{"formula": "LaBi3Se4", "sg": "Pm-3m", "xc": "DFT-PBE", "average volume per atom [Å³/atom]": 30}
{"formula": "orthorhombic TiZrSi2", "sg": "Pmc21", "xc": "PET-OMAD-S (machine-learned potential)", "average volume per atom [Å³/atom]": 16}
{"formula": "Sc2TaNbO8", "sg": "P1", "xc": "SevenNet-l3i5 (machine-learned potential)", "average volume per atom [Å³/atom]": 11}
{"formula": "monoclinic Ni5Pd2", "sg": "C2/m", "xc": "PET-OMat-S (machine-learned potential)", "average volume per atom [Å³/atom]": 12}
{"formula": "Cs2In2Br3F3", "sg": "R3m", "xc": "DFT-PBEsol", "average volume per atom [Å³/atom]": 28}
{"formula": "cubic Ni3Fe", "sg": "Fm-3m", "expt.": "Ni3Fe (Pm-3m): volume 11.14 Å³/atom (diffraction)", "xc": "DFT-PBEsol", "average volume per atom [Å³/atom]": 11}
{"formula": "orthorhombic GaAlIn2AsSb3", "sg": "Amm2", "xc": "LAK", "average volume per atom [Å³/atom]": 32}
{"formula": "SbTaO4", "sg": "Pnna", "expt.": "volume 13.37 Å³/atom (diffraction)", "xc": "DFT-PBE", "average volume per atom [Å³/atom]": 14}